DFT results

Task: estimate the MS-B86bl result for the (110) surface of SrScCuSSe2 in Cmcm (11.2 Å film).
Answer: electron affinity 3.2 eV

Q: What does LDA give for HfTaPt2Si2 in Pmn21?
A: The theoretical band gap is 0.0 eV.

Task: estimate the HSE06 result for the (010) facet of NiBi3 in Pnma, no. 62 (t_film = 6.1 Å).
Answer: theoretical band gap 0.0 eV
Experiment gives bulk NiBi3 (Pnma) a band gap of 0 eV (a metal, no gap).

Task: estimate the LDA result for a neutral Ag vacancy in AgCuAl3 in I4mm (45-atom cell, from the pure elements) (remark: doubtful: it includes the strain energy of another functional's geometry).
Answer: formation energy 0.7 eV

Q: What does r2SCAN+SOC give for the (110) facet of TaW5 in C2/m, no. 12 (t_film = 6.0 Å)?
A: The work function is 4.2 eV.

Q: What does PBEsol give for the (11-20) facet of AcCuF6 in R-3m, no. 166 (t_film = 10.7 Å)?
A: The surface energy is 0.3 J/m2.

Task: estimate the PBEsol result for LaNi2SbN in Cmcm, no. 63.
Answer: elastic Debye temperature 338.9 K

Q: What does PBEsol give for CoNiCu6 in R3m?
A: The density of states within about 0.2 eV of the Fermi level is 0.612 states/eV per atom, the spin polarisation near the Fermi level is -47.05 % and the largest spin moment on one atom is 1.627 μB.

Q: What does rVV10 give for SnZrBr6 in C2/m, no. 12?
A: The lowest optical phonon at the zone centre (negative if imaginary) is 30.34 cm⁻¹.

Q: What does HSE12s give for the (100) facet of Zn4O3S in I-42m, no. 121 (t_film = 11.9 Å)?
A: The electron affinity is 3.9 eV.

Q: What does r2SCAN+rVV10 give for a neutral H interstitial in MnFe5CoNi in Immm (32-atom cell, from the pure elements) (remark: doubtful: it includes the strain energy of another functional's geometry)?
A: The formation energy is 0.3 eV.

Q: What does r2SCAN+rVV10 give for the (11-20) surface of MnNiF6 in R-3 (9.9 Å film)?
A: The electron affinity is 8.2 eV.

Q: What does PBEsol+D3(BJ) give for the (010) surface of MgZnTe2 in Pna21 (13.3 Å film)?
A: The surface energy is 0.6 J/m2.

Task: estimate the SCAN+rVV10 result for the P_O defect (site 3 of 6) in Bi2S3O12 in C2/c, no. 15 (1 of 24 replaced).
Answer: theoretical widest gap near the Fermi level 1.942 eV and theoretical gap between filled and empty levels 1.942 eV

Task: estimate the LDA result for CaTlTeI in R3m, no. 160.
Answer: hole mass (harmonic mean over directions) 0.455 m_e, shear modulus (Hill average) 12.42 GPa, Young's modulus (Hill average) 32.29 GPa, elastic constant C11 40.52 GPa and elastic constant C12 18.76 GPa

Q: What does r²SCAN give for a neutral Ni-on-Ti antisite in TiNi5Si in P4/mmm (28-atom cell)?
A: The density of states within about 0.4 eV of the Fermi level is 0.424 states/eV per atom, the spin polarisation near the Fermi level is -25.09 %, the net spin moment of the cell is 2.142 μB and the largest spin moment on one atom is 1.043 μB.

Q: What does PBEsol give for Sc4As3Se in Pm-3m, no. 221?
A: The volume is 20 Å³/atom.

Task: estimate the r2SCAN+rVV10 result for the (110) surface of Fe4Pt5 in I4/mmm (22.7 Å film).
Answer: magnetic moment 1.7 μB/atom

Q: What does r²SCAN give for NiMoO4 in Cmcm, no. 63?
A: The magnetic moment is 0.3 μB/atom.

Q: What does PET-OMat-S (machine-learned potential) give for Sc5ZrRh4 in P4/mmm, no. 123?
A: The lowest optical phonon at the zone centre (negative if imaginary) is 52.45 cm⁻¹.

Task: estimate the PBEsol result for Hf substituting for Cr in L12 CrPt3 in Pm-3m (1 in 8).
Answer: lattice constant a 3.880 Å, mean distance from the doped site to its 12 nearest neighbours 2.769 Å and change in volume per atom 1.435 %

Q: What does PBEsol give for the (101) facet of NiAlNO in P4/nmm, no. 129 (t_film = 12.5 Å)?
A: The density of states within about 0.2 eV of the Fermi level is 0.423 states/eV per atom.

Q: What does PBEsol give for the (010) facet of Si3C2Ge in Cm, no. 8 (t_film = 4.7 Å)?
A: The work function is 4.7 eV.

Q: What does PBEsol+D3(BJ) give for In2Ga6AsSe7 in P1 (far pair) (remark: doubtful: it includes the strain energy of another functional's geometry)?
A: The interaction energy of the pair (negative for attraction) is 0.018 eV.

Task: estimate the r²SCAN result for the (110) surface of VS in Pnma (8.3 Å film).
Answer: theoretical band gap 0.0 eV

Task: estimate the HSE06 result for Nb substituting for V (13-fold site) in V2P in Pnma (6.25% Nb).
Answer: density of states within about 0.4 eV of the Fermi level 0.521 states/eV per atom

Q: What does vdW-DF3-opt2 give for IrCu2Al4 in Cmmm, no. 65 (remark: doubtful: it includes the strain energy of another functional's geometry)?
A: The formation energy is -0.5 eV/atom.

Q: What does PBEsol give for the Zn_Cu defect in NbIrCu4 in F-43m, no. 216 (1 of 16 replaced)?
A: The substitution energy is -0.2 eV.

Task: estimate the LDA result for a 2D form of TaMn2S6 in C2/m, no. 12 (1-layer).
Answer: density of states within about 0.2 eV of the Fermi level 0.444 states/eV per atom, spin polarisation near the Fermi level -78.55 % and largest spin moment on one atom 2.497 μB

Q: What does HSE06 give for the C_As defect in SC16 GaAs (C doping level: 6.25%)?
A: The theoretical gap between filled and empty levels is 0.000 eV.

Q: What does r²SCAN give for Ti2IrCo2PtAl2 in P-4m2, no. 115?
A: The spin polarisation near the Fermi level is 94.54 % and the largest spin moment on one atom is 1.515 μB.

Q: What does r²SCAN give for the (010) facet of Sr2CaGa2Ge2 in Immm, no. 71 (t_film = 6.9 Å)?
A: The surface energy is 1.0 J/m2.